First-principles data

Compound  Symmetry  measured  Functional  Volume [A^3/atom]
bismuth oxyiodate (BiO(IO3))  P21, no. 4  BiO(IO3) (Pca21): volume = 14.96 Å³/atom (296 K, diffraction)  HSE06 hybrid DFT  16
Fe2BaP2  I4/mmm, no. 139  volume = 18.35 Å³/atom (diffraction)  DFT (PBE)  18
InTiCl3  C2/m  -  r2SCAN+U+rVV10  26
Li2MnCuP2  I-42d  -  r2SCAN meta-GGA  15
WTaN2  Pmmn, no. 59  -  r2SCAN meta-GGA  10
manganese metavanadate (MnV2O6)  C2/m, no. 12  volume = 11.39 Å³/atom (diffraction)  DFT (PBE)  14
LiInO2  I41/amd  -  r2SCAN meta-GGA  11
ReMoVB6  P3m1, no. 156  -  r2SCAN meta-GGA  9
Cd13Sb10  P1, no. 1  -  r2SCAN+rVV10  28
GdFe(NH2)6  P-1  -  r2SCAN+rVV10  8
brannerite-type zinc metavanadate  C2/m, no. 12  ZnV2O6 (C2): volume = 11.07 Å³/atom (diffraction)  r2SCAN+U  11
vanadium pentoxide (V2O5)  C2/m, no. 12  V2O5 (Pmmn): volume = 12.80 Å³/atom (292 K, diffraction)  r2SCAN+rVV10  13